{"compound": "Ir4Zn3Si", "space_group": "I4/mmm", "system": "In substituting for Zn (14-fold site), 1 in 12", "method": "hybrid DFT (HSE06)", "remark": "doubtful", "ΔE_sub [eV]": 0.39}
{"compound": "Pd2SbSn4", "space_group": "R-3m, rhombohedral", "method": "MS-PBEl", "DOS near EF (about ±0.4 eV) [states/eV per atom]": 0.462}
{"compound": "AsIn4NP2", "space_group": "Pmm2, orthorhombic", "system": "Sb_N, 1 of 4 replaced", "method": "BLYP", "DOS near EF (about ±0.4 eV) [states/eV per atom]": 0.077}
{"compound": "Hg7Se3Te5Zn", "space_group": "Cm, monoclinic", "system": "neutral Vac_Hg (site 4 of 7), 48 atoms per supercell, pure elements as reference", "method": "r2SCAN+SOC", "remark": "doubtful: it includes the strain energy of another functional's geometry", "E_form [eV]": 1.49}
{"compound": "InGaSSe", "space_group": "P2/m", "method": "EV93", "electron effective mass [m_0]": 0.35}
{"compound": "PdPt9Ti2", "space_group": "P4/mmm, tetragonal", "system": "Ag_Pt (site 2 of 4), 1 of 18 replaced", "method": "DFT (r2SCAN)", "DOS near EF (about ±0.4 eV) [states/eV per atom]": 0.653}
{"compound": "Fe3Ni2Pt4", "space_group": "C2/m, monoclinic", "method": "HSE12s", "theoretical VBM–CBM gap [eV]": 0.00}
{"compound": "orthorhombic Cu2Se4SiZn", "system": "Sb_Cu, 1 of 8 replaced", "experiment": "Cu2Se4SiZn (Pmn21): band gap = 2.35 eV (roughly, a direct gap, at room temperature, by electrolyte electroreflectance, on a single crystal)", "method": "evGW0@r2SCAN", "theoretical largest energy gap near the Fermi level [eV]": 1.051, "theoretical gap between the highest occupied and lowest unoccupied levels [eV]": 1.051}